DFT results

LDA predicts that a (001)-oriented surface of LiBeAs (P4/nmm, #129) (12.1 Å slab) has a calculated direct band gap of 1.164 eV.
PBE+D3 predicts that a freestanding sheet of ordered GaSe0.5S0.5 (P3m1, #156) (layer count 3) has a calculated direct band gap of 1.659 eV.
PBE+D3(BJ) gives a freestanding sheet of 4H-SnS2 (P6_3mc, #186) (1 monolayer) a calculated direct band gap of 1.850 eV. Experimentally, bulk SnS2 (P-3m1) has a smallest direct gap of 2.88 eV (optical measurement).
LDA predicts that a slab cut parallel to the (001) plane of CaCl2 (approx. thickness 10 Å, Ba instead of the outermost Ca) has a calculated direct band gap of 4.075 eV.
PBEsol gives the (100) surface of Mg4ZnO5 (C2/m) (4.3 Å film) a calculated direct band gap of 0.524 eV.
LDA predicts that a (11-20)-oriented surface of ordered In0.4Ga0.6As0.8Sb0.2 (R3m, #160) (4.2 Å slab) has a calculated direct band gap of 1.606 eV.
LDA predicts that a (11-20)-oriented surface of ordered ZnSe0.5Te0.5 (P3m1, #156) (6.3 Å slab) has a calculated direct band gap of 2.050 eV. Measurements on bulk ZnSe0.5Te0.5 (alloy, F-43m) find a band gap of 2.3 eV.
r2SCAN+rVV10 gives a (110)-oriented surface of rocksalt MgO (4.5 Å slab) a calculated direct band gap of 1.793 eV. When bulk MgO (Fm-3m) is measured, the band gap is 7.6 eV.
optB86b-vdW predicts that a freestanding sheet of ordered MoS0.5Se1.5 (P2_1/m, #11) (1 monolayer) has a calculated direct band gap of 1.576 eV.
PBE+D3(BJ) predicts that CuI (P3m1, #156) has a calculated direct band gap of 1.583 eV. Experiment gives CuI (F-43m) a band gap of 3.0 eV.
AM05 gives beta-MoSi2 (remark: doubtful: the gap is so narrow that the bands may be crossed or inverted) a calculated direct band gap of 0.508 eV.
HSE06@PBE predicts that a (100)-oriented surface of low cristobalite (SiO2) (10.1 Å slab) has a calculated direct band gap of 4.195 eV. Experimentally, bulk SiO2 (P42/mnm) has an optical gap of 8.75 eV (single crystal, 290 K, optical absorption threshold).
HSE06@PBE predicts that a sheet of 3R-MoSSe (R3m) (2 layers) has a calculated direct band gap of 1.624 eV.
r2SCAN+D4 predicts that ordered In0.6Al0.4P0.6As0.4 (R3m, #160) has a calculated direct band gap of 1.235 eV.
HSE06@PBE gives MgHf2O5 (Cmcm, #63) a calculated direct band gap of 6.538 eV.
r2SCAN gives a (010)-oriented surface of Hf3SiO8 (Cmmm, #65) (9.9 Å slab) a calculated direct band gap of 2.698 eV.
HSE06@PBE predicts that a (100)-oriented surface of tetragonal HfO2 (7.2 Å slab) has a calculated direct band gap of 5.646 eV. Experimentally, bulk HfO2 (monoclinic, P21/c) has a smallest direct gap of 5.61 eV (powder, 300 K, diffuse reflectance).
PW91 predicts that a (11-20)-oriented surface of ordered Ga0.8Al0.2Sb (R3m, #160) (8.7 Å slab) has a calculated direct band gap of 1.025 eV. As measured, Ga0.8Al0.2Sb (alloy, F-43m) has a band gap of 0.94 eV (300 K, cast ingot, p-type 8.6e17 to 2.8e18 cm-3, optical).
HSE06@PBE gives Cd2ZnCl6 (C2/m, #12) a calculated direct band gap of 5.091 eV.
PBE gives a (11-20)-oriented surface of rhombohedral LiNbO3 (R3c, #161) (5.2 Å slab) a calculated direct band gap of 3.578 eV. In experiments on bulk LiNbO3 (R3c), the smallest direct gap is 4.3 eV (single crystal, 298 K, direct transition).
r2SCAN predicts that marcasite FeTe2 (Pnnm, #58) has a calculated direct band gap of 0.811 eV.
LDA predicts that the (100) surface of rutile GeO2 (P42/mnm) (4.4 Å film) has a calculated direct band gap of 2.803 eV. Experiment gives bulk GeO2 (rutile, P42/mnm) a band gap of 4.68 eV (10 K, optical absorption).
PBEsol predicts that a (110)-oriented surface of zincblende ZnS (F-43m, #216) (11.4 Å slab) has a calculated direct band gap of 2.351 eV. Experimentally, bulk ZnS (sphalerite, F-43m) has a band gap of 3.54 eV (298 K).
HSE06@PBE predicts that a freestanding sheet of HgPSe3 (C2/c, #15) (layer count 2) has a calculated direct band gap of 2.052 eV.